First-principles data

HSE06 run on pseudobrookite Fe2TiO5 finished: calculated minimum direct energy gap = 3.56 eV; vs observed: Fe2TiO5 (alloy, Cmcm): smallest direct gap = 2.16 eV (diffuse reflectance)
r²SCAN run on LaCuAl5 (P4/mmm) finished: mean interband ε″ (800–2500 nm) = 37
HSE06 run on LiTaF6 (R-3) finished: calculated minimum direct energy gap = 8.71 eV, calculated Eg^SOC = 8.53 eV, calculated minimum direct band gap with spin-orbit coupling = 8.59 eV
r²SCAN run on VWRhIr (I-4m2) finished: per-atom electron population of the occupied Ir(5d) states = 7.9, occupied Ir 5d band centre relative to EF = -3.62 eV
r²SCAN run on Ca8SnGe2 (C2/m) finished: dNN(Ca–Ge) = 3.02 Å, dNN(Ca–Sn) = 3.16 Å
r2SCAN+U run on Ba2NiOsO6 (P-3m1) finished: density of states at the Fermi energy = 0.53 per eV per atom
r2SCAN+rVV10 run on RbScPuCl6 (P-31c) finished: energy above hull (E_hull) = 57 meV per atom, cohesive energy = 4.25 eV atom⁻¹, density = 3.40 g/cm^3, spin-orbit-corrected formation energy per atom = -2.375 eV atom⁻¹
HSE06 run on Mn3OF5 (C2/m) finished: calculated band gap = 2.41 eV